DFT results

Compound, Symmetry, System, Functional, Remark, Result, measured
tetragonal Ga₂S₄Sr, I422, -, PET-MAD-S 1.6+D3(BJ) (machine-learned potential), -, bulk modulus 42 GPa, -
tetragonal Ge₂PbSi₅, I4̄2m, -, PBEsol, -, bulk modulus 74 GPa, -
kesterite-type Cu₂GeTe₄Zn, -, +2% [100] uniaxial strain, r2SCAN, -, lattice constant c 11.91 Å; density 5.886 g/cm³; mean distance to the nearest neighbour 2.585 Å; shortest distance from Te to its first shell of neighbours 2.559 Å; longest distance from Te to its first shell of neighbours 2.650 Å; mean transverse strain -0.692 %, "unstrained Cu2GeTe4Zn (stannite, I-42m): density 6.067 g/cm³ (300 K, X-ray)"
trigonal F₆LiTlZr, P312, ε_biax = +3% in the (0001) plane, r2SCAN, -, lattice constant a 5.577 Å; lattice constant c 5.848 Å; density 4.391 g/cm³; mean distance to the nearest neighbour 2.118 Å; shortest distance from F to its first shell of neighbours 2.021 Å; longest distance from F to its first shell of neighbours 2.094 Å, -
orthorhombic Bi₂CdSr₂, Cmc2₁, -, PBEsol+D3, doubtful: it includes the strain energy of another functional's geometry, formation energy -0.7 eV per atom, -
AlAsO4, Cmmm, -, LDA, -, bulk modulus 226 GPa, "AlAsO4 (low-quartz type, P3121): bulk modulus 36 GPa (single crystal, single-crystal X-ray diffraction in diamond-anvil cell)"
tetragonal AgCu₅Si, P4/mmm, at the lattice parameters of Pd₅AgSi, r2SCAN, -, calculated band gap 0.0 eV, -
trigonal OY₆, P3̄1m, -, WC, doubtful: it includes the strain energy of another functional's geometry, formation energy -0.8 eV per atom, -